Simulation summary

formula	space group	system	method	V/N [Å³ per atom]	expt.
ordered Ba0.5Sr0.5Cl2	P4/mmm, #123	+1.6% biaxial strain in the (110) plane	PET-OMat-S (machine-learned potential)	32.2	-
silver aluminium sulfide	P42/m, #84	-	PET-MAD-S 1.6 (machine-learned potential)	27.4	AgAlS2 (P3m1): volume = 18.14 Å³/atom (diffraction)
W4S4Te3Se	Cm, #8	-1.6% uniaxial strain along [010]	r2SCAN+D3(BJ)	20.7	-
silver aluminium telluride	Pmn21, #31	-	MACE-MPA-0 (machine-learned potential)	31.8	AgAlTe2 (I-42d): volume = 29.31 Å³/atom (diffraction)
Al2SiO5	Cmcm, #63	-	DFT (r2SCAN)	9.2	Al2SiO5 (P-1): volume = 9.17 Å³/atom (298 K, diffraction)
Cr3FeCo4	Pmm2	-	PET-OMat-S (machine-learned potential)	10.6	-
Hg2Cd6S7Se	P3m1, #156	-	DFT-PBEsol	25.4	-
TiNbN2	P4/mmm, #123	-0.8% biaxial strain in the (001) plane	mBEEF	9.9	-